{"compound": "Na2HI", "space_group": "P4/mmm, #123", "method": "PBEsol+D3", "mean atomic volume [Å³ per atom]": 26.1}
{"compound": "PbSn4ZnSe6", "space_group": "P2/m, #10", "method": "MS-PBEl", "heat of formation [eV/atom]": -0.33}
{"compound": "SrPd2In", "space_group": "R-3m", "method": "TASK", "calculated electronic band gap [eV]": 0.00}
{"compound": "Cr2NbWN4", "space_group": "P3m1, #156", "system": "biaxially strained by -0.8% in the (0001) plane", "method": "PET-OMat-S (machine-learned potential)", "mean atomic volume [Å³ per atom]": 11.5}
{"compound": "YScGaN3", "space_group": "Imm2, #44", "system": "under 7.5 GPa", "method": "r2SCAN meta-GGA", "longest Ga bond length in the first coordination shell [Å]": 2.316, "volumetric strain [%]": -3.574}
{"compound": "HfSiO4", "space_group": "F-43m", "system": "+1.2% uniaxial strain along [110]", "method": "DD-RSH-CAM", "calculated Eg^dir [eV]": 9.494}
{"compound": "CaMgSb", "space_group": "I4/mmm, #139", "method": "BEEF-vdW", "mean atomic volume [Å³ per atom]": 27.4}
{"compound": "CsNa2TaSe4", "space_group": "I-42m, #121", "system": "in the unit cell of CsNa2VSe4", "method": "DFT (PBEsol)", "nearest-neighbor distance averaged over all atoms [Å]": 2.656, "mean distance d_avg of the 4 nearest atoms from the Ta site [Å]": 2.394}
{"compound": "RuGe", "space_group": "P6/mmm, #191", "method": "HSE06 hybrid DFT", "mean atomic volume [Å³ per atom]": 16.3}
{"compound": "D019 Fe3Ga", "space_group": "P63/mmc", "system": "spins parallel", "experimental value": "Fe3Ga (Pm-3m): volume 12.45 Å³/atom (diffraction)", "method": "r2SCAN meta-GGA", "mean atomic volume [Å³ per atom]": 12.2}
{"compound": "MoCuO4", "space_group": "Cmmm, #65", "method": "DFT-LDA", "calculated electronic band gap [eV]": 0.00}
{"compound": "Ta6FeP2", "space_group": "P-62m", "system": "+3.38% shear strain between [1-100] and [11-20]", "method": "vdW-DF-cx", "calculated electronic band gap [eV]": 0.00}
{"compound": "Zr6O2N", "space_group": "P-31m, #162", "system": "in the unit cell of Zr6C2N", "method": "r2SCAN meta-GGA", "nearest-neighbor distance averaged over all atoms [Å]": 2.327, "mean distance d_avg of the 6 nearest atoms from the O site [Å]": 2.354}
{"compound": "Zr3TiNb2Ge4", "space_group": "Amm2", "system": "+4.5% shear strain between [001] and [010]", "method": "HSE06 hybrid DFT", "average DOS within approximately ±0.2 eV of the Fermi level [states/eV per atom]": 0.361, "E_strained − E_unstrained [meV per atom]": 11.36, "τ [GPa]": 4.534}
{"compound": "Mn3Fe7Pt2Pd2", "space_group": "P4mm, #99", "method": "GAM", "remark": "not the ground state; doubtful: it includes the strain energy of another functional's geometry", "heat of formation [eV/atom]": 0.03}
{"compound": "Ag8Ga", "space_group": "I4/mmm", "method": "HSE06 hybrid DFT", "heat of formation [eV/atom]": -0.01}
{"compound": "Fe6IrPtAl8", "space_group": "I4/mmm, #139", "method": "DFT (PBEsol)", "remark": "doubtful", "MAE (positive for easy axis) [meV per atom]": -0.070, "uniaxial magnetocrystalline anisotropy constant Ku (positive for easy axis) [MJ/m³]": -0.935}
{"compound": "Cd3MnS2Se2", "space_group": "R-3m, #166", "method": "DFT (PBEsol)", "remark": "doubtful", "average DOS within approximately ±0.2 eV of the Fermi level [states/eV per atom]": 0.202}
{"compound": "bromellite (BeO)", "method": "r²SCAN+rVV10", "hole effective mass (harmonic mean over directions) [m₀]": 0.992}
{"compound": "Mg2ScAs2", "space_group": "P-3m1", "system": "-3% biaxial strain in the (10-10) plane", "method": "DFT-LDA", "average DOS within approximately ±0.2 eV of the Fermi level [states/eV per atom]": 0.451}
{"compound": "BaLuCuCoO5", "space_group": "P4mm, #99", "method": "DFT (PBEsol)", "remark": "doubtful", "refractive index at a wavelength of 589 nm": 1.849, "refractive index at a wavelength of 193 nm": 2.022, "k at 193 nm": 0.849}
{"compound": "InGa2BP4", "space_group": "Imm2, #44", "method": "r2SCAN meta-GGA", "calculated electronic band gap [eV]": 0.67}
{"compound": "Ca3MgMo4O16", "space_group": "C2, #5", "method": "DFT (PBEsol)", "mean atomic volume [Å³ per atom]": 12.2}
{"compound": "Mg2TiSiN4", "space_group": "Pmn21, #31", "system": "biaxially strained by +1% in the (001) plane", "method": "PET-MAD-S 1.6 (machine-learned potential)", "E_strained − E_unstrained [meV per atom]": 1.915, "average in-plane stress (σxx + σyy)/2 (tensile > 0) [GPa]": 2.635}